hexagonal ZrB2 (zirconium diboride) (P6/mmm) / RPBE on r2SCAN geometries / formation energy: -1.00 eV/atom [measured: formation enthalpy -1.071 eV/atom (298 K, vapour pressure)]
gas-phase reaction Ru(C2H5)Cp(CO)2 → Ru(C2H5)(CO)2 + Cp / r2SCAN+rVV10//PBE0-D3(BJ) (remark: not checked against measurements) / reaction enthalpy at 298 K: 364.7 kJ/mol
the aqueous oxidation of the Ge-Ge bond of Ge(GeH3)2F-GeH3 (a cluster model of germanium) by HO2⁻, 3 further explicit waters, etchant at 1 mol/L, multistep oxidation / ωB97M-V/C-PCM//B3LYP-D4 (remark: this method missed its lab check; ωB97M-V's barriers for Ge and SiGe are far above those from measured etch rates) / Gibbs energy barrier at 25 °C (largest rise from the reactants or any minimum reached first): 84.5 kJ/mol / log10 of the Eyring rate per bond in s⁻¹ (25 °C, 1 mol/L of etchant): -2.0
gaseous CHF3, 10 Pa in N2 carrier gas at 100 Pa / unimolecular rate theory on r2SCAN-D4//PBE0-D3(BJ) (remark: the same calculation in ωB97M-V missed its lab check on main-group rates) / log10 of the total one-step unimolecular decomposition rate in s⁻¹ (100 °C): -25.7 / log10 of the total one-step unimolecular decomposition rate in s⁻¹ (200 °C): -17.6 / log10 of the total one-step unimolecular decomposition rate in s⁻¹ (300 °C): -12.3 / log10 of the total one-step unimolecular decomposition rate in s⁻¹ (400 °C): -8.7 / temperature at which the total one-step unimolecular decomposition rate reaches 0.01 s⁻¹: 735 °C
single Sc atom on freestanding pristine monolayer WSe2 in the 1H phase, adsorption geometry, 81-atom sheet under periodic boundary conditions / r2SCAN+rVV10 / highest filled level relative to the vacuum (on the atom's side): -3.72 eV / lowest empty level relative to the vacuum (on the atom's side): -3.42 eV
monoclinic WO3 (tungsten trioxide) (P21/c), Ca_W defect / DD-RSH-CAM / transition level above valence band (-2/-4): 2.46 eV / transition level below conduction band (-2/-4): 1.43 eV
gaseous Al(acac)⁻, doublet, anion of: (acetylacetonato)aluminium / ωB97X-D3(BJ) / Hirshfeld charge on the Al atom: -0.07 e / Hirshfeld charge on the acetylacetonato ligand: -0.93 e / Hirshfeld spin population on the Al atom: 0.02 / Hirshfeld spin population on the acetylacetonato ligand: 0.98
the reaction C2H5* + O* → CH3CH* + OH* on Ir(111) / harmonic transition-state theory on RPBE//rev-vdW-DF2 / log10 of the forward rate constant in s⁻¹ (200 °C, per site at unit coverages): 1.2 / log10 of the forward rate constant in s⁻¹ (300 °C, per site at unit coverages): 3.2 / log10 of the forward rate constant in s⁻¹ (400 °C, per site at unit coverages): 4.7 / log10 of the backward rate constant in s⁻¹ (300 °C, per site at unit coverages): 4.8
a-InGaZnO (In:Ga:Zn = 2:1:1), O atom (bonded to 3 In and 1 Zn at 1.94 to 2.19 Å), pristine structure from quench run 2 / r2SCAN (remark: such values missed their lab check; a learned potential made the glass) / quadrupole coupling C_Q of ¹⁷O: -1.65 MHz / field-gradient asymmetry η: 0.32
intermediate in the aqueous cleavage of the Si-Si bond of SiH3-SiH3 (a cluster model of silicon) by HF, 3 further explicit waters, etchant at 1 mol/L, associative path; at this point: adduct / ωB97M-V/SMD//B3LYP-D4 / Si-Si Wiberg bond order (bond to the leaving group): 0.98 / intrinsic atomic orbital charge on the central Si: 0.53 e / intrinsic atomic orbital charge on the leaving Si: 0.36 e / Si-F Wiberg bond order (new bond): 0.27
F-terminated wurtzite ZnO(10-10) with 11.9 F/nm², reaction Zn* + 2 F* + H2(g) → Zn vacancy + ZnHF(g) + HF(g) at a top Zn atom (originally bonded to 4 F and 1 O), 1.34 nm² supercell / ωB97M-V//r2SCAN+rVV10 (remark: r2SCAN+rVV10 missed its lab check on which materials etch; the surface is metastable, as it has a lower form) / overall reaction energy per atom removed: 2.86 eV
gaseous RhCp(CO)(PH3), name: carbonyl(cyclopentadienyl)(phosphine)rhodium / ωB97M-V//ωB97X-D3(BJ) / Rh 4d share of the extra electron's orbital in the relaxed anion: 38 % / C 2p share of the extra electron's orbital in the relaxed anion: 28 % / P 3p share of the extra electron's orbital in the relaxed anion: 8 % / P 3s share of the extra electron's orbital in the relaxed anion: 6 % / C 2s share of the extra electron's orbital in the relaxed anion: 5 % / Rh 5s share of the extra electron's orbital in the relaxed anion: 5 %